Computed values

Bi2O2Se3Sr2 (space group C2/m), (010)-oriented surface, 8.1 Å thick layer by HSE12 -> calculated minimum vertical band gap 2.598 eV
Zn5S4Te (space group I-4), (100) surface, 8.7 Å film by r²SCAN -> calculated VBM–CBM gap 2.17 eV
SrLa2Ag2Al7 (space group C2/m), neutral Al vacancy (6-fold site), 36-atom cell by r²SCAN -> mean outward relaxation of the nearest neighbours around the defect 0.014 Å, max. displacement of host atoms 0.076 Å
Al8ScV4 (space group I4/mmm), neutral missing vanadium atom, vs. pure elements, 26 atoms/cell by r²SCAN+rVV10 -> energy of formation 2.12 eV
CrIr5 (space group Amm2), (110)-oriented surface, 3.4 Å thick layer by PET-OMat-S (machine-learned potential) -> surface energy γ 2.79 J/m²
GaLa2Rh3Si4 (space group P-4m2), neutral missing Si atom (site 3 of 3), calculated in a cell of 30 atoms by r²SCAN -> density of states N(E) averaged over approximately E_F ± 0.4 eV 0.548 states/eV per atom
Sr2HfZrO6 (space group I4/m) by MS-B86bl (remark: doubtful: the cell and its end members may not have kept one structure) -> mixing energy relative to SrHfO3 and SrZrO3 in the I4/mcm structure 0.120 meV per atom
NpSbTe (space group P4/nmm), neutral Np vacancy, 24-atom cell, from the pure elements by SevenNet-0 (machine-learned potential) -> energy of formation 2.11 eV
Al5Mn (space group P-62m), (10-10)-oriented surface, 16.2 Å thick layer by r²SCAN-L (remark: doubtful: it includes the strain energy of another functional's geometry) -> surface energy γ 1.28 J/m²
Cu2O3Sr (space group Cmmm) by HSE -> density of states N(E) averaged over approximately E_F ± 0.4 eV 0.243 states/eV per atom
ordered Ga0.75Al0.25N (space group R3m), substitutional As impurity at the N site (site 4 of 4), 1 out of 16 by TASK -> calculated largest gap near E_F 1.769 eV, calculated E_LUMO − E_HOMO 1.769 eV [experiment: Ga0.75Al0.25N (alloy, P63mc): band gap 3.95 eV (film, 106 nm, 300 K, spectroscopic ellipsometry)]
Mo2CrRuN4 (space group P-3m1), (10-10) surface, 7.3 Å film by GGA-PBEsol (remark: doubtful) -> density of states N(E) averaged over approximately E_F ± 0.2 eV 0.723 states/eV per atom, degree of spin polarisation around E_F 5.80 %, maximum local spin moment 1.432 μ_B
AgCu2 (space group I4/mmm), (110) surface, 7.7 Å film by mBEEF (remark: doubtful: it includes the strain energy of another functional's geometry) -> surface energy γ 1.08 J/m²
K3CrH6 (space group Fm-3m), neutral Cr interstitial, 40-atom cell, from the pure elements by HSE (remark: doubtful: it includes the strain energy of another functional's geometry) -> energy of formation 2.96 eV
In4P3Sb, (11-20) film, about 11 Å thick ({110} on the underlying cubic axes), with As for the outermost Sb by GGA-PBEsol -> CBM depth below vacuum 4.17 eV
Ti2CoCu (space group P4mm), (110) surface, 8.6 Å film by GGA-PBEsol -> surface energy γ 1.97 J/m²
Ba2HfS2Se2 (space group I4/mmm) by GGA-PBEsol (remark: doubtful) -> directionally averaged hole effective mass (harmonic mean) 0.537 m_0
ordered In0.2Ga0.8P0.4Sb0.6 (space group R3m), neutral missing Ga atom (site 1 of 4), calculated in a cell of 30 atoms by HISS -> density of states N(E) averaged over approximately E_F ± 0.4 eV 0.209 states/eV per atom
O12Sr4TaTi3 (space group Im-3m), neutral missing Ti atom, calculated in a cell of 40 atoms by HSE -> density of states N(E) averaged over approximately E_F ± 0.4 eV 0.301 states/eV per atom
Ag8Sb (space group I4/mmm) by MACE-MPA-0 (machine-learned potential) -> average volume per atom 18.8 A^3/atom
NiRb2Sb2, (100) slab, ~7 Å thick, indexed on the ordered crystal's axes, outermost Sb replaced by Bi by HSE12 -> calculated VBM–CBM gap 1.20 eV
O4Sn2Ti (space group P4_2/mbc), substitutional Ni impurity at the Sn site, 1 out of 8 by HSEsol -> calculated largest gap near E_F 1.737 eV, calculated E_LUMO − E_HOMO 1.737 eV, net spin magnetisation per cell 2 μ_B, maximum local spin moment 1.694 μ_B [experiment: O4Sn2Ti (P42/mbc): optical gap 1.5 eV (roughly, the onset of the photovoltage, at an unstated temperature, by surface photovoltage spectroscopy, on a powder)]
L12 Cu3Pt, substitutional Li impurity at the Pt site, 1 out of 8 by HISS -> density of states N(E) averaged over approximately E_F ± 0.4 eV 0.208 states/eV per atom
Ga4IrLa2Rh3 (space group P-4m2), neutral missing Ga atom (next to 1 Ga, 2 Ir and 2 Rh), vs. pure elements, 30 atoms/cell by PET-MAD-S 1.6 (machine-learned potential) -> energy of formation 2.51 eV